Calculated properties

| crystal | symmetry | system | theory | theoretical VBM–CBM gap [eV] | expt. |
|---|---|---|---|---|---|
| roquesite (copper indium sulfide) | - | (110) face, 5.8 Å film | PBEsol | 0.87 | bulk CuInS2 (chalcopyrite, I-42d): band gap 1.55 eV (direct) |
| rhombohedral GeSb2Se4 | R3m | - | HSE06 | 0.46 | - |
| Ca2OsH6 | Fm-3m | (111) surface, 12.4 Å film | PBE0@PBE | 4.52 | - |
| MgCdTe2 | P3m1 | (11-20) surface, 6.8 Å film | HSE06@PBE | 2.99 | - |
| 10H-lead(II) iodide | - | 2D sheet, 3 layers | rev-vdW-DF2 | 2.27 | PbI2 (R-3m): band gap 2.8 eV (film, 2 layers, scanning tunnelling spectroscopy) |
| wurtzite zinc telluride | P6_3mc | - | PBE | 1.10 | ZnTe (P63mc): band gap 2.3 eV (nanostructure, micro-photoluminescence of single nanowires at room temperature) |
| titanium monosulfide (TiS) | - | (10-10)-oriented film, about 8 Å thick, with O for the outermost S | HSE06 | 0.00 | - |
| β-gallium(III) oxide | - | - | GW (G₀W₀@PBE) | 3.70 | band gap 4.9 eV (bulk) |
| Hf3TiS8 | P2/m | sheet, 1 layer | HSE06 | 1.64 | - |
| tetragonal NaLaHf2O6 | I-42m | - | HSE06@PBE | 6.12 | - |
| cristobalite-type germania(001) surface | P4_12_12 | 11.0 Å film | PW91 | 1.86 | bulk GeO2 (rutile, P42/mnm): band gap 4.6 eV (single crystal, spectroscopic ellipsometry) |
| tetragonal CuBS2 | I-42d | - | HSE06 | 2.77 | band gap 3.61 eV (powder, UV-Vis diffuse reflectance) |
| orthorhombic SnSi7 | Pmm2 | - | HSE06 | 0.84 | - |
| In10SbP3As6 | P1 | - | B3LYP | 1.04 | - |
| rhombohedral STO (SrTiO3) | R3m | - | r²SCANh | 3.28 | SrTiO3 (Pm-3m): band gap 3.2 eV (298 K) |
| rhombohedral Ga4Al4N4As3P | R3m | - | PBE | 0.00 | - |
| AlBN2 | - | (11-20)-oriented film, about 7 Å thick ({110} on the underlying cubic axes), with Sc for the outermost Al | PBEsol | 1.74 | - |
| Sn2SSe3 | - | 2D sheet | PBEsol+D3 | 0.80 | - |
| quartz (silica) | P3_221 | (0001) face, 9.1 Å film | HSE06@PBE | 5.73 | bulk SiO2 (quartz, P3121): band gap 9.0 eV (approximate) |
| In5GaAl4As2Sb8 | C2 | - | PBE0@PBE | 1.38 | - |
| RbAlO2 | Pna21 | (100) surface, 8.5 Å film | PBE | 2.29 | - |
| monoclinic Sc3In2GaN6(010) surface | C2/m | 9.6 Å film | HSE06 | 1.64 | - |
| beta-silicon nitride | P6_3/m | - | PBE+D3(BJ) | 4.24 | Si3N4 (amorphous): band gap 5.0 eV (approximate value) |
| tetragonal K2Ag2TiTe4 | P4_2/mcm | - | LDA | 0.79 | - |